Calculations on a missing O atom complexed with N on the O site in hafnon (hafnium orthosilicate) with HSE yield an association energy (energy released on pairing) for N$_{O}^{•}$ + v$_{O}^{••}$ ⇌ (N$_{O}$-v$_{O}$)$^{•••}$ of 0.01 eV, an association energy (energy released on pairing) for N$_{O}^{×}$ + v$_{O}^{••}$ ⇌ (N$_{O}$-v$_{O}$)$^{••}$ of 0.47 eV, an association energy (energy released on pairing) for N$_{O}$′ + v$_{O}^{••}$ ⇌ (N$_{O}$-v$_{O}$)$^{•}$ of 1.16 eV, an association energy (energy released on pairing) for N$_{O}$′ + v$_{O}^{×}$ ⇌ (N$_{O}$-v$_{O}$)′ of 0.31 eV and an association energy (energy released on pairing) for N$_{O}$′ + v$_{O}$′′ ⇌ (N$_{O}$-v$_{O}$)′′′ of -0.46 eV. Calculations on interstitial H in HfTiO4 [I41/a] with r²SCAN with HSE06 band edges yield a (1+/0) thermodynamic transition level above the valence band edge of 3.88 eV and a (1+/0) thermodynamic transition level below the conduction band edge of 1.09 eV. With r²SCAN, we obtain for the (110) face of barium molybdate(VI) [I4$_1$/amd] (outermost layer 2 O, subsurface BaMo) an outward shift δz of outer O atoms with respect to mid-slab of -0.03 Å. With r²SCAN, we obtain for the aluminium niobate (011) surface [P2/c] (outermost layer O, subsurface Al) a calculated surface bandgap E$_g$ of 3.70 eV. Calculations on Sr$_2$IrZn [R3m] with r²SCAN+rVV10 yield a lattice strain on going from bulk to free-standing monolayer of 0.7 %, a centre-to-centre layer separation in the crystal of 7.90 Å and a shortest interatomic distance between layers of 4.66 Å. With r²SCAN+rVV10, we obtain for the Ge$_2$TeSe (100) surface [Pmc2$_1$] (outermost layer GeSe, subsurface GeTe, from the bulk band edges) an electron affinity (EA) of 4.4 eV. With HSE, we obtain for the F interstitial complexed with Li on the Ga site in gallium(III) nitride (remark: Li_Ga–F_i(+1) can rearrange into a lower defect; Li_Ga–F_i can rearrange into a lower defect; another spin is within 0.1 eV) a total magnetic moment in charge state +1 of 0 μ_B. With r²SCAN, we obtain for the chalcopyrite CuBSe$_2$ (102) surface [I-42d] (outermost layer Se, subsurface Cu$_2$B$_2$Se$_2$) an empty surface state depth below E$_C$ of 0.76 eV and a direction-averaged surface stress (tensile positive) of 0.3 N/m. Calculations on C on the N site in beta-trisilicon tetranitride with HSE yield a (1+/0) thermodynamic transition level above the valence band edge of 1.13 eV, a (1+/0) thermodynamic transition level below the conduction band edge of 4.65 eV, a (0/1−) thermodynamic transition level above the valence band edge of 2.06 eV and a (0/1−) thermodynamic transition level below the conduction band edge of 3.72 eV. Calculations on a neutral missing Fe atom in frohbergite (iron ditelluride) (at the Fe-rich extreme) with r²SCAN yield an E$_f$ (unrelaxed) of 1.08 eV. With r²SCAN+U, we obtain for the Y$_2$V$_2$O$_7$ (010) surface [P-1] (outermost layer O, subsurface YO, from the bulk band edges) an electron affinity (EA) of 3.1 eV. Calculations on zirconium silicon telluride [P4/nmm] with r²SCAN+rVV10 yield a volume per atom of 22 Å³/atom. In the lab, it shows a volume of 21.58 Å³/atom (diffraction).